Simulation summary

| Crystal | Symmetry | Case | Method | Remark | Result | observed |
|---|---|---|---|---|---|---|
| Mg26FeO27 | Fm-3m | - | r2SCAN | - | ΔHf -2.9 eV atom⁻¹ | - |
| AlB2-type HfB2 | P6/mmm | - | r²SCAN+rVV10 | - | ΔHf -1.1 eV atom⁻¹ | formation enthalpy -336.2 kJ/mol, or -1.161 eV/atom (hexagonal) |
| ZrIn3 | I4/mmm | (112) slab | r²SCAN+rVV10 | - | vacuum work function 4.0 eV | - |
| GeSi31 | I-43m | (310) slab | r2SCAN | may be polar | γ_surf 1.7 J/m² | - |
| Sc2Au2Sn | P4/mbm | - | r2SCAN | - | net magnetic moment μ 0.0 μB/atom | - |
| Sc2Au3 | I4/mmm | - | r2SCAN | - | shear modulus 44 GPa; Young's modulus 118 GPa | - |
| wurtzite AlN | - | substitutional Si on the N site (Si_N) | r2SCAN | - | full width at half-maximum (FWHM) of the defect-related PL band at 300 K 0.57 eV; total Huang-Rhys (HR) factor of the defect centre 8.6 | - |
| hexagonal NbB2 | - | (10-11) slab | r²SCAN+rVV10 | - | vacuum work function 4.5 eV | NbB2 (P6/mmm): work function 3.65 eV (probably effective work function, thermionic emission) |
| periclase (MgO) | - | - | r2SCAN | - | volume per atom 9 Å³/atom | volume 9.35 Å³/atom (300 K, diffraction) |
| monoclinic Ga2O3 | - | - | an optimally tuned hybrid (PBE-based, with a spin-orbit correction) | - | computed difference between the minimum direct gap and the fundamental gap with the optimally tuned hybrid functional 0.00 eV | - |
| CdZn3Se4 | P-43m | Ag on Zn's site | the study of a defect (r²SCAN, against HSE06's band edges, with one trapped carrier's self-interaction removed) | - | defect formation energy at mid-gap under the most favorable growth conditions 0.33 eV | - |
| L21 ScAu2In | - | (110) slab | r2SCAN | - | vacuum work function 4.2 eV | - |
| TiSi31 | I-43m | (110) slab | r2SCAN | perhaps lowered by a distortion | γ_surf 1.5 J/m² | - |
| Y2AsSe | P4/mmm | - | r²SCAN+rVV10 | - | mass per unit volume 5.75 g/cm3; ΔE vs. competing phases 9 meV per atom; energy of cohesion 5.61 eV atom⁻¹; N(EF) 0.30 per eV per atom | - |
| LiNi2Si | Fm-3m | (210) slab, spin-restricted | r2SCAN | - | γ_surf 1.8 J/m² | - |
| Ca2Ir2Cd | Immm | - | r2SCAN | the magnetic order is undecided | largest local moment 0.31 μ_B; magnetisation μ0M 0.00 T; absolute value of the spin polarization at EF 0.0 %; E(lowest non-FM order) − E(FM) -2 meV per magnetic atom | - |
| HfSi31 | I-43m | - | r2SCAN | - | volume per atom 21 Å³/atom | - |
| Zn3Al | I4/mmm | - | r²SCAN+rVV10 | - | ΔHf 0.0 eV atom⁻¹ | - |
| Ti3SnC | Pm-3m | spin-restricted | r²SCAN+rVV10 | - | ΔHf -0.7 eV atom⁻¹ | - |
| Zr2Ir2Cd | Immm | (011) slab | r2SCAN | - | γ_surf 1.7 J/m² | - |
| LaOs2B2 | Fddd | (101) surface | r²SCAN+rVV10 | - | vacuum work function 3.9 eV | - |
| Zn16TeS15 | I-43m | - | HSE06 | - | computed energy band gap 3.1 eV | - |
| Sr2CuO2Br | R-3m | - | r²SCAN+rVV10 | - | bulk modulus B 56 GPa | - |
| L21 Cu2HfAl | - | (110) slab | r²SCAN+rVV10 | - | vacuum work function 4.6 eV | - |
| LiRhGa2 | Fm-3m | (111) surface | r²SCAN+rVV10 | - | γ_surf 1.2 J/m² | - |
| CeOs2B2 | Fddd | compare: elements | PBE | - | volume per atom (PBE) 14.99 Å³/atom; ΔEf (PBE) -0.463 eV atom⁻¹; largest atom-resolved magnetic moment from GGA-PBE 0.00 μ_B | - |
| LaSiBr | P-3m1 | - | r²SCAN+rVV10 | - | energy barrier for interlayer sliding 1.27 meV Å⁻²; barrier height for layer gliding (at the higher-barrier gap where there are two) 1.27 meV Å⁻² | - |
| YTa3O9 | Pmc21 | - | r2SCAN | - | mass per unit volume 7.52 g/cm3; ΔE vs. competing phases 22 meV per atom; energy of cohesion 7.38 eV atom⁻¹ | - |
| Na7Lu8AuS16 | C2 | - | HSE06 | - | ΔHf -1.9 eV atom⁻¹ | - |
| BiPO4 | P21/m | - | r2SCAN | - | mass per unit volume 6.19 g/cm3; ΔE vs. competing phases -90 meV per atom; energy of cohesion 4.93 eV atom⁻¹ | density 6.323 g/cm³ |
| Li2RhPb | F-43m | (111) slab | r²SCAN+rVV10 | - | γ_surf 0.9 J/m² | - |
| Si31Bi | I-43m | (411) slab | r2SCAN | - | γ_surf 1.4 J/m² | - |